Computed values

[DFT (LDA)] TaK2SbO6 [P4/mmm, No. 123] (remark: doubtful: the gap is so narrow that the bands may be inverted): hole eff. mass (directional harmonic avg.) = 1.264 m₀
[DFT-r2SCAN] Ba2Mn2O5 [Ima2]: magnetic moment per atom = 0.9 μ_B/atom
[PBEsol+D3(BJ)] GaBiSe2Te [P3m1, No. 156]: DOS within ~0.4 eV of EF = 0.252 states/eV per atom
[PET-OMat-S+D3(BJ) (machine-learned potential)] HfSrO3 [R3m, No. 160] (remark: doubtful): atomic volume = 14 Å³ per atom
[optB86b-vdW] TaTi2HfSi4 [Pmmm, No. 47] (remark: doubtful: it includes the strain energy of another functional's geometry): ΔHf = -0.4 eV atom⁻¹
[DFT (LDA)] rhombohedral CsGeBr3 [R3m, No. 160], applied [0001]–[11-20] shear of +2.25% (remark: doubtful: the result may have an error that comes from the set-up or the analysis): conduction-band effective mass = 0.13 m₀
[PBE+D3(BJ)] Pb3ZrS4Se4 [P3m1, No. 156], lattice fixed to that of ZrSn3S4Se4: DOS within ~0.4 eV of EF = 0.369 states/eV per atom
[DFT-PBEsol] GaSb: atomic volume = 29 Å³ per atom
[DFT-PBEsol] L12 AuCu3 [Pm-3m, No. 221]: atomic volume = 13 Å³ per atom; vs experiment: volume 13.08 Å³/atom (diffraction)
[MACE-MPA-0 (machine-learned potential)] Cu3AgO8 [Amm2, No. 38] (remark: doubtful: it relaxed to a cell whose proportions differ from the given one's by over 8%): ΔHf = -0.1 eV atom⁻¹
[r2SCAN+rVV10] Cu8NiPt3 [Pmmm, No. 47]: DOS within ~0.4 eV of EF = 0.548 states/eV per atom
[rigid-ion Morse (force field)] TiZrSr2O6 [I4/m, No. 87], applied [100]–[001] shear of +1.8%: energy relative to the unstrained structure = 1.191 meV/atom, shear stress σs = 1.655 GPa
[SevenNet-0 (machine-learned potential)] In2Ga2SiO8 [C2/m]: lowest optical phonon frequency at Γ (imaginary shown as negative) = -119.9 cm-1
[DFT (LDA)] PdCaO2 [P4/mmm, No. 123]: ΔHf = -2.0 eV atom⁻¹
[DFT-PBEsol] MoV2O8, two-dimensional structure (remark: doubtful): IP = 8.2 eV
[DFT-PBE] NiFeRu2Si8 [R3m, No. 160]: DOS within ~0.4 eV of EF = 0.460 states/eV per atom
[DFT-PBEsol] WN2 [P-6m2, No. 187], [1-100] axis strained uniaxially by -1%: energy relative to the unstrained structure = 1.575 meV/atom, uniaxial tensile stress (negative in compression) = -5.428 GPa
[DFT-PBE] EuGe2 [P-3m1, No. 164]: Fermi velocity averaged over the Fermi surface = 2.975 10⁵ m/s, maximum spin magnetic moment on a single atom = 6.674 μB
[DFT-PBEsol] Fe3CoPt2 [P3m1]: atomic volume = 13 Å³ per atom
[DFT (LDA)] GaMn3N [Pm-3m, No. 221], in the ferromagnetic phase: DOS within ~0.4 eV of EF = 0.863 states/eV per atom, degree of spin polarisation around EF = -14.13 %, maximum spin magnetic moment on a single atom = 0.878 μB; vs experiment: GaMn3N (cubic, Pm-3m): ordered moment 2.34 μB (for Mn, 4.2 K)
[DFT-PBE] Ga2Al3Sb5 [Cm], -3% biaxial strain in the (001) plane: conduction-band effective mass = 0.15 m₀
[PBE+D3(BJ)] 1T-MnO2 [P-3m1]: atomic volume = 11 Å³ per atom; vs experiment: MnO2 (P42/mnm): volume 9.30 Å³/atom (diffraction)
[MACE-MPA-0 (machine-learned potential)] Ga4Ta2ScYAs4 [C222, No. 21], [100] axis strained uniaxially by +1%: energy relative to the unstrained structure = 0.770 meV/atom, uniaxial tensile stress (negative in compression) = 1.365 GPa
[DFT-PBEsol] TaInO4 [Cmmm, No. 65], (100) in-plane biaxial strain of -1%: calculated direct gap Eg,dir = 2.336 eV
[GFN1-xTB (tight binding)] AlGa5NAs5 [Pm, No. 6]: Debye temperature ΘD from the average sound velocity = 295.2 K
[DFT-PBEsol] Pd2AgCo2Si5 [P4mm, No. 99]: ΔHf = -0.3 eV atom⁻¹
[DFT (LDA)] SnZn2GeO6 [R3, No. 146], under biaxial strain of +2.4% in the (0001) plane, other dimensions fixed (remark: doubtful): energy relative to the unstrained structure = 17.46 meV/atom
[optB88-vdW] Pb2SSe [P4/mmm, No. 123]: atomic volume = 29 Å³ per atom
[DFT-PBEsol] GaAlP2 [Ima2]: atomic volume = 20 Å³ per atom
[DFT-PBE] Fe2PtPd [P4/mmm], no spin: DOS within ~0.4 eV of EF = 2.178 states/eV per atom, E − EFM (reference started ferromagnetic) = 774.7 meV per Fe atom
[DFT (LDA)] AgLaOS [P3m1, No. 156], [1-100] axis strained uniaxially by +3.6%: energy relative to the unstrained structure = 3.107 meV/atom, uniaxial tensile stress (negative in compression) = 1.761 GPa
[DFT (LDA)] CdCuPb2O4 [P4/mmm, No. 123], at a pressure of 1.5 GPa: atomic volume = 15 Å³ per atom